Calculated properties

DFT-PBE predicts that zinc-blende gallium phosphide (F-43m) has a calculated minimum direct energy gap of 1.483 eV. Experiment gives it a smallest direct gap of 2.9 eV (0 K).

HSE06@PBE predicts that a 2D sheet of GeBiSbTe4 (uniaxially strained in-plane by +4%, normal to a shortest lattice vector) has a calculated minimum direct energy gap of 1.069 eV.

DFT-HSE06 gives cubic lead hafnate (Pmmm initial structure) a calculated minimum direct energy gap of 3.500 eV and a ΔE relative to Pm-3m of 0.00 meV atom⁻¹. Experimentally, PbHfO3 (perovskite, Pbam) has a band gap of 3.4 eV (optical measurement).

DFT-HSE06 gives Mo2Se3Te (P3m1) (-1.2% uniaxial strain along [11-20]) a calculated minimum direct energy gap of 1.589 eV. When Mo2Se3Te (alloy, P63/mmc) is measured, the optical gap is 1.42 eV (1 layer, photoluminescence peak).

HSE06@PBE gives MgCd2ZnO4 (Pm) (+3% uniaxial strain along [001], other dimensions held) a calculated minimum direct energy gap of 1.928 eV.

PBE0 predicts that theta-Al2O3 (C2/m) (+1% uniaxial strain along [010]) has a calculated minimum direct energy gap of 7.229 eV. When unstrained Al2O3 (corundum (alpha), R-3c) is measured, the optical gap is 8.8 eV (300 K, optical spectroscopy).

DFT-PBEsol gives Si2GeN4 (P21/m) (-1% uniaxial strain along [010]) a calculated minimum direct energy gap of 3.761 eV.

HSE06@PBE predicts that ordered Sn0.5Ge0.5O (P4/nmm) has a calculated minimum direct energy gap of 1.489 eV.

GW (G0W0 from PBE) gives InGaO3 (R3c) (+1.6% isotropic strain within the (0001) plane) a calculated minimum direct energy gap of 2.950 eV. As measured, unstrained InGaO3 (β-Ga2O3 type, C2/m) has a band gap of 3.3 eV (approximate).

PBE0@PBE gives defect chalcopyrite cadmium gallium telluride a calculated minimum direct energy gap of 2.621 eV.

HSE06@PBE gives Li2CdSiO4 (C2221) (+1.5% uniaxial strain along [001]) a calculated minimum direct energy gap of 4.470 eV.

r²SCAN+rVV10 gives Pb2ZrTiO6 (P4mm) a calculated minimum direct energy gap of 3.311 eV.

DFT-PBE gives ordered GaP0.6As0.4 (R3m) a calculated minimum direct energy gap of 0.852 eV. Experiment gives GaP0.6As0.4 (alloy, F-43m) a smallest direct gap of 2.16 eV (polycrystal, 1e+17 carriers per cm³, 300 K, electroreflectance).

LDA (VWN) gives LiCuS (P6_3/mmc) (+2% isotropic strain within the (0001) plane) a calculated minimum direct energy gap of 0.592 eV.

PBE0@PBE gives lithium niobate (C2/c) a calculated minimum direct energy gap of 6.369 eV. When LiNbO3 (R3c) is measured, the smallest direct gap is 4.12 eV (optical absorption).

PBE0@PBE gives a 2D sheet of molybdenum disulfide a calculated minimum direct energy gap of 2.833 eV.

DFT-r2SCAN gives ScLuAl2O6 (P2_1/c) (pressurized to 3 GPa) a calculated minimum direct energy gap of 3.777 eV.

DFT-PBEsol predicts that ZrSiC2 (P6_3mc) (cell parameters taken from TiSiC2) has a calculated minimum direct energy gap of 0.766 eV.

DFT-PBE predicts that ordered Sn0.5Si0.5O2 (P2_1/c) has a calculated minimum direct energy gap of 2.164 eV.

PBEsol+D3 gives wurtzite AlN (P63mc) (+1.6% uniaxial strain along [0001]) a calculated minimum direct energy gap of 4.327 eV. As measured, unstrained AlN (P63mc) has a band gap of 5.9 eV.

DFT-HSE06 gives MgZnGe2O6 (R3) a calculated minimum direct energy gap of 5.274 eV.

HSE06@PBE gives wurtzite magnesium telluride (Cmc21 symmetry before relaxation) a calculated minimum direct energy gap of 3.280 eV. In experiments on it, the band gap is 3.49 eV (β, wurtzite, direct).

GW (G0W0 from PBE) predicts that LiInS2 (P3m1) has a calculated minimum direct energy gap of 1.976 eV. Experimentally, LiInS2 (orthorhombic, Pna21) has a band gap of 3.57 eV (direct).

GW (G0W0 from PBE) predicts that zinc silicon nitride (R3m) has a calculated minimum direct energy gap of 1.772 eV.

HSEsol gives ordered In0.4Ga0.6As (C2) a calculated minimum direct energy gap of 0.837 eV. Experiment gives In0.4Ga0.6As (alloy, F-43m) a band gap of 0.9 eV (polycrystal, direct, n-type, extrapolated to 0 K, optical absorption).

DFT (LDA) gives CdZrCSe (P3m1) (+2% strain applied along the [0001] axis) a calculated minimum direct energy gap of 1.101 eV.

HSE06@PBE predicts that MgCd2ZnS4 (P3m1) (on the lattice of MgCd2ZnSe4) has a calculated minimum direct energy gap of 2.238 eV.

GW (G0W0 from PBE) predicts that AlTaO4 (P-4m2) has a calculated minimum direct energy gap of 4.537 eV.

HSE06@PBE gives barium zinc tungstate (Fm-3m) a calculated minimum direct energy gap of 4.905 eV.

PBE+rVV10L gives CuInSn2P4 (I-4) (+2.4% uniaxial strain along [001], other dimensions held) (remark: doubtful: the gap is so narrow that the bands may be crossed or inverted) a calculated minimum direct energy gap of 0.090 eV.

PBE0 predicts that rutile NiF2 (P42/mnm) has a calculated minimum direct energy gap of 6.757 eV and a maximum local spin moment of 1.781 Bohr magnetons. In experiments on NiF2 (P42/mnm), the band gap is 9.0 eV and the ordered moment is 2 μB (rutile, for Ni).

DFT-r2SCAN gives tetragonal lead titanate (P4mm) a calculated minimum direct energy gap of 2.564 eV.